Simulation summary

* As2Se3, sheet, +1.2% uniaxial strain in its plane, at right angles to a shortest lattice vector: DFT-r2SCAN calculated smallest direct gap 1.054 eV
* Pb3Hf2O7 in I4/mmm: DFT-PBEsol enthalpy of formation -2.26 eV per atom
* SrCd3O4 in Pm-3m, on the lattice of SrEu3O4: PET-OMat-S (machine-learned potential) bulk elastic modulus 56 GPa
* CdHgSSe in P3m1: PET-MAD-S 1.6+D3(BJ) (machine-learned potential) elastic stiffness constant C44 12.11 GPa, ν (Hill average) 0.376, aggregate compressional wave velocity VP 3.350 km/s, aggregate shear-wave velocity VS 1.495 km/s, Debye temperature ΘD from the average sound velocity 167.3 K
* W2AlNi in Pmm2, at 8 GPa: DFT-PBEsol DOS(EF) 0.983 states/eV per atom, average Fermi velocity 2.580 10⁵ m/s
* SrPbAsBr in Pmm2: PBE+D3+SOC (remark: doubtful: it includes the strain energy of another functional's geometry) enthalpy of formation -0.96 eV per atom
* TiNb2Mo5 in Cm: MACE-MPA-0 (machine-learned potential) atomic volume 16.3 A^3/atom
* Rh2NiCu in Cm, +1.5% [100] uniaxial strain: DFT (LDA) longest Cu bond length in the first coordination shell 2.631 Å, mean lateral strain ε_lat -0.578 %
* TaNbCo6 in P4/mmm: DFT-PBEsol elastic stiffness constant C33 406.9 GPa, elastic stiffness constant C44 184.5 GPa
* CoPtCu in I4mm, lattice fixed to that of CoNiCu: LAK DOS near EF (about ±0.2 eV) 0.554 states/eV per atom, average Fermi velocity 5.059 10⁵ m/s, spin polarization near EF -45.78 %, largest atomic spin magnetic moment 1.999 μ_B
* BaCO3 (barium carbonate) in Pnma: PBEsol+D3 (remark: doubtful: it includes the strain energy of another functional's geometry) enthalpy of formation -2.34 eV per atom [expt.: formation enthalpy = -1216.3 kJ/mol (witherite, 298 K)]
* rock-salt aluminum nitride, -1% [111] uniaxial strain: PBE+D3 (remark: without LO-TO splitting) highest optical phonon frequency at Γ 475 cm⁻¹ [expt.: AlN (F-43m): highest zone-centre phonon = 646 cm⁻¹ (film, infrared spectroscopic ellipsometry)]
* MgCu3O4 in P-43m: CHGNet 0.3.0 (machine-learned potential) atomic volume 11.8 A^3/atom
* NaCl-type lanthanum monoselenide: AM05 DOS near EF (about ±0.2 eV) 0.614 states/eV per atom, average Fermi velocity 6.635 10⁵ m/s
* HfSn3O8 in Pmmm, biaxially strained by +4.5% in the (010) plane, cell otherwise fixed: DFT-PBEsol (remark: doubtful) average high-frequency dielectric constant 5.213, mean long-wavelength refractive index 2.283
* LaCrTeO6 in P-31c: HSE03 calculated energy gap 3.84 eV
* W4Cr2CN in P-3m1: PW91 (remark: doubtful: it includes the strain energy of another functional's geometry) enthalpy of formation 0.24 eV per atom
* 51R-silicon carbide in R3m: DFT-PBE calculated energy gap 2.00 eV [expt.: SiC (6H, P63mc): band gap = 3.02 eV (298 K)]
* PbHgSe2 in P3m1: GLLB-SC directional harmonic mean hole mass ⟨1/mh*⟩⁻¹ 0.630 m0
* NaSnP in P63mc, (10-10) in-plane biaxial strain of +1%: GW (G₀W₀@PBE) calculated smallest direct gap 1.444 eV
* bcc tantalum, +0.8% [110] uniaxial strain: DFT-PBEsol DOS near EF (about ±0.2 eV) 1.344 states/eV per atom, average Fermi velocity 5.918 10⁵ m/s
* AlGa2P3 in P3m1: GFN1-xTB (tight binding) elastic stiffness constant C44 33.92 GPa, ν (Hill average) 0.268, Vickers hardness predicted by an empirical model 5.748 GPa, aggregate compressional wave velocity VP 6.080 km/s, aggregate shear-wave velocity VS 3.425 km/s, Debye temperature ΘD from the average sound velocity 404.1 K
* NbWMo2S8 in P3m1, +2% biaxial strain in the (0001) plane, other dimensions held: optB88-vdW (remark: doubtful) DOS near EF (about ±0.4 eV) 0.194 states/eV per atom
* WMo5N6 in C2/m, shear strain of +1.12% between the [100] and [001] directions: DFT-PBE mean NN distance 2.167 Å, smallest first-neighbour distance of molybdenum 2.162 Å, longest Mo bond length in the first coordination shell 2.201 Å
* WZrS2Te2 in P-6m2, lattice fixed to that of WMoS2Te2: DFT (LDA) DOS near EF (about ±0.2 eV) 0.574 states/eV per atom
* NbSiC2 in R3m: DFT-PBE atomic volume 12.4 A^3/atom
* B2PN in P-4m2, -1.6% biaxial strain in the (001) plane: DFT-HSE06 calculated smallest direct gap 1.392 eV
* α-lithium aluminum oxide, (0001) in-plane biaxial strain of +1%: SevenNet-0 (machine-learned potential) atomic volume 8.5 A^3/atom [expt.: unstrained LiAlO2 (P41212): volume = 10.52 Å³/atom (diffraction)]
* Sc3GaO6 in R32, R32 order with 50% unlike pairs: SevenNet-0 (machine-learned potential) atomic volume 11.5 A^3/atom
* B2NAs in Pm, +3% shear strain between [001] and [010]: AM05 DOS near EF (about ±0.4 eV) 0.122 states/eV per atom
* TiSi in Cmmm, +1.5% biaxial strain in the (001) plane: DFT-PBE (remark: without LO-TO splitting) highest optical phonon frequency at Γ 348 cm⁻¹
* hexagonal close-packed ruthenium: rSCAN DOS near EF (about ±0.2 eV) 0.789 states/eV per atom